Simulation summary

In (indium metal) (No. 225) was studied in PBE, where its mass density equals 7.043 g/cm^3, its average nearest-neighbor distance equals 3.370 Å, its a-axis length equals 4.766 Å and its shortest interatomic distance involving In equals 3.370 Å. Experiment gives In (face-centred tetragonal, I4/mmm) a density of 7.3 g/cm³ (293 K).

Ta2Te5 (No. 139) was studied in PBE, where its mass density equals 4.706 g/cm^3, its average nearest-neighbor distance equals 2.649 Å, its a-axis length equals 7.396 Å, its lattice parameter c equals 12.90 Å and its mean Te-site bond distance (CN = 2) equals 2.671 Å.

Ruddlesden–Popper Ba3Zr2O7 was studied in PBEsol, where its mass density equals 6.199 g/cm^3, its average nearest-neighbor distance equals 2.248 Å, its a-axis length equals 4.181 Å, its lattice parameter c equals 21.65 Å and its mean first-shell distance ⟨R⟩ for the O site equals 2.094 Å.

Within PBEsol, S (elemental sulfur) (No. 154) (under 4.5 GPa) is found to have a mass density of 2.886 g/cm^3, an average nearest-neighbor distance of 2.102 Å and a shortest interatomic distance involving S of 2.102 Å. As measured, S (octahedral (orthorhombic), Fddd) at ambient pressure has a density of 2.07 g/cm³ (273 K).

Within r²SCAN+D3(BJ), InTe (indium(II) telluride) (No. 194) is found to have a mass density of 5.574 g/cm^3, an average nearest-neighbor distance of 2.814 Å, an a-axis length of 4.313 Å, a lattice parameter c of 17.93 Å and a mean Te-site bond distance (CN = 3) of 2.847 Å. When InTe (I4/mcm) is measured, the density is 6.29 g/cm³ (298 K).

Tl2AgTiF6 (Fm-3m) (+0.5% biaxial strain in the (001) plane) was studied in PBE, where its mass density equals 6.030 g/cm^3, its average nearest-neighbor distance equals 2.245 Å, its smallest first-neighbour distance of fluorine equals 1.915 Å, its first-shell F bond distance (max.) equals 1.917 Å and its out-of-plane strain normal to (001) equals -0.420 %.

Li4SnH4 (No. 87) was studied in PBEsol, where its mass density equals 2.691 g/cm^3, its a-axis length equals 7.012 Å and its mean Sn-site bond distance (CN = 4) equals 2.492 Å.

Within r²SCAN, SrCaTi2O6 (P4/mmm) is found to have a mass density of 4.542 g/cm^3, an average nearest-neighbor distance of 2.092 Å, an a-axis length of 3.880 Å, a lattice parameter c of 7.757 Å and a mean Ti-site bond distance (CN = 6) of 1.940 Å.

Within r²SCAN, Pb2HfTiO6 (No. 225) (ε_[110] = +1.2%, uniaxial) is found to have a mass density of 9.327 g/cm^3, an average nearest-neighbor distance of 2.140 Å, a smallest first-neighbour distance of lead of 2.787 Å, a first-shell Pb bond distance (max.) of 2.913 Å and an avg. transverse strain ε_T of -0.353 %.

Within PBEsol, BaMgHfZrO6 (No. 47) is found to have a mass density of 6.289 g/cm^3, an average nearest-neighbor distance of 2.219 Å, an a-axis length of 4.108 Å, a unit-cell parameter b of 5.820 Å, a lattice parameter c of 5.824 Å and a mean Mg-site bond distance (CN = 12) of 2.890 Å.

ordered Ga0.5Al0.5As (No. 26) was studied in PBEsol, where its mass density equals 4.452 g/cm^3 and its average nearest-neighbor distance equals 2.457 Å.

NbPt2Si3 (No. 26) was studied in LDA, where its mass density equals 10.53 g/cm^3, its average nearest-neighbor distance equals 2.443 Å, its a-axis length equals 3.545 Å, its unit-cell parameter b equals 9.243 Å, its lattice parameter c equals 5.461 Å and its mean Nb-site bond distance (CN = 10) equals 2.698 Å.

Within PBE, cubic perovskite strontium hafnium oxide (ε_[110] = +0.8%, uniaxial) is found to have a mass density of 7.331 g/cm^3, an average nearest-neighbor distance of 2.240 Å, a smallest first-neighbour distance of oxygen of 2.067 Å, a first-shell O bond distance (max.) of 2.074 Å and an avg. transverse strain ε_T of -0.209 %. As measured, unstrained SrHfO3 (perovskite) has a density of 7.74 g/cm³ (from unit-cell volume).

Within PBEsol, ordered Ta0.5Nb0.5Mn2 (No. 216) is found to have a mass density of 10.75 g/cm^3, an average nearest-neighbor distance of 2.514 Å, an a-axis length of 6.732 Å and a mean Mn-site bond distance (CN = 6) of 2.380 Å.

Within PBE, KNaGeF6 (No. 216) (biaxially strained by -1% in the (001) plane) is found to have a mass density of 2.938 g/cm^3, an average nearest-neighbor distance of 2.002 Å, a smallest first-neighbour distance of sodium of 2.272 Å, a first-shell Na bond distance (max.) of 2.336 Å and an out-of-plane strain normal to (001) of 0.653 %.

Within r²SCAN, Cs2SnI6 (Fm-3m) (+1% uniaxial strain along [001]) is found to have a mass density of 4.570 g/cm^3, an average nearest-neighbor distance of 3.172 Å, a smallest first-neighbour distance of iodine of 2.883 Å, a first-shell I bond distance (max.) of 2.891 Å and an avg. transverse strain ε_T of -0.305 %.

Co3PdSi4 (No. 146) was studied in PBEsol, where its mass density equals 7.225 g/cm^3, its average nearest-neighbor distance equals 2.331 Å, its a-axis length equals 6.324 Å, its lattice parameter c equals 7.875 Å and its mean Pd-site bond distance (CN = 13) equals 2.596 Å.

Within PBEsol, Ta2O5 (Cmmm) is found to have a mass density of 7.584 g/cm^3, an average nearest-neighbor distance of 1.936 Å, an a-axis length of 3.845 Å, a unit-cell parameter b of 13.02 Å, a lattice parameter c of 3.865 Å and a shortest interatomic distance involving Ta of 1.903 Å. Measurements on Ta2O5 (phase not stated) find a density of 8.02 g/cm³.

Within PBE, rock-salt VN (Fm-3m) is found to have a mass density of 6.185 g/cm^3, an average nearest-neighbor distance of 2.058 Å, an a-axis length of 4.116 Å and a shortest interatomic distance involving V of 2.058 Å. When VN (Fm-3m) is measured, the density is 6.13 g/cm³ (298 K) and a = 4.14 Å (cF8).

cubic perovskite SrCoO3 (Pm-3m) (spins alternating (111) planes) was studied in PBE, where its mass density equals 5.656 g/cm^3 and its average nearest-neighbor distance equals 2.085 Å. Measurements on SrCoO3 (perovskite, Pm-3m) find a density of 5.605 g/cm³ (from unit-cell volume).

Within PBE, Ba2NbSnO6 (No. 123) is found to have a mass density of 6.457 g/cm^3, an average nearest-neighbor distance of 2.235 Å, an a-axis length of 4.202 Å, a lattice parameter c of 8.481 Å and a mean Ba-site bond distance (CN = 12) of 2.982 Å.

ordered GeS0.5Se0.5 (No. 166) was studied in PBE, where its mass density equals 5.002 g/cm^3, its average nearest-neighbor distance equals 2.752 Å, its a-axis length equals 3.919 Å, its lattice parameter c equals 19.19 Å and its mean Ge-site bond distance (CN = 6) equals 2.771 Å.

delafossite AgScO2 (R-3m) was studied in PBEsol, where its mass density equals 5.652 g/cm^3, its average nearest-neighbor distance equals 2.064 Å, its a-axis length equals 3.196 Å, its lattice parameter c equals 18.42 Å and its mean Sc-site bond distance (CN = 6) equals 2.108 Å. In experiments on AgScO2 (R-3m), a = 3.211, c = 18.538 Å (3-layer polytype, powder).

Within rev-vdW-DF2, SnS (stannous sulfide) (No. 129) is found to have a mass density of 4.978 g/cm^3, an average nearest-neighbor distance of 2.741 Å, an a-axis length of 4.887 Å, a lattice parameter c of 4.211 Å and a mean S-site bond distance (CN = 4) of 2.741 Å. As measured, SnS (orthorhombic, Pnma) has a density of 5.08 g/cm³.

Within PBEsol, ordered AgCl0.5Br0.5 (No. 156) is found to have a mass density of 5.047 g/cm^3, an average nearest-neighbor distance of 2.578 Å, an a-axis length of 4.274 Å, a lattice parameter c of 6.888 Å and a mean Ag-site bond distance (CN = 4) of 2.608 Å.

NbMo2HfS8 (No. 187) was studied in PBE+D3(BJ), where its mass density equals 5.364 g/cm^3, its average nearest-neighbor distance equals 2.452 Å, its a-axis length equals 3.275 Å, its lattice parameter c equals 24.00 Å and its mean Hf-site bond distance (CN = 6) equals 2.495 Å.

Within PBEsol, ordered Sn0.5Si0.5O2 (No. 4) is found to have a mass density of 3.971 g/cm^3, an average nearest-neighbor distance of 1.745 Å, an a-axis length of 5.330 Å, a unit-cell parameter b of 4.237 Å, a lattice parameter c of 7.807 Å and a conventional-cell β of 90.08 degrees.

Ga4AsPSb2 (No. 6) was studied in PBE, where its mass density equals 5.032 g/cm^3, its average nearest-neighbor distance equals 2.489 Å, its a-axis length equals 5.895 Å, its unit-cell parameter b equals 4.187 Å, its lattice parameter c equals 8.401 Å and its conventional-cell β equals 90.04 degrees.

In5Al2Sb7 (No. 160) was studied in PBE, where its mass density equals 5.074 g/cm^3, its average nearest-neighbor distance equals 2.792 Å, its a-axis length equals 4.608 Å, its lattice parameter c equals 79.03 Å and its mean Al-site bond distance (CN = 4) equals 2.758 Å.

B1 lanthanum monoarsenide (biaxially strained by -1.5% in the (110) plane) was studied in PBE, where its mass density equals 6.091 g/cm^3, its average nearest-neighbor distance equals 3.051 Å, its smallest first-neighbour distance of lanthanum equals 3.051 Å, its first-shell La bond distance (max.) equals 3.091 Å and its out-of-plane strain normal to (110) equals 1.073 %.

Within PBE, ordered Ge1.5Sn1.5N4 (No. 6) is found to have a mass density of 5.559 g/cm^3, an average nearest-neighbor distance of 1.927 Å, an a-axis length of 8.340 Å, a unit-cell parameter b of 3.290 Å, a lattice parameter c of 8.426 Å and a conventional-cell β of 117.6 degrees.

Na4BaCS (P-6m2) was studied in PBEsol, where its mass density equals 2.589 g/cm^3, its average nearest-neighbor distance equals 2.731 Å, its a-axis length equals 4.914 Å, its lattice parameter c equals 8.382 Å and its mean Ba-site bond distance (CN = 3) equals 2.837 Å.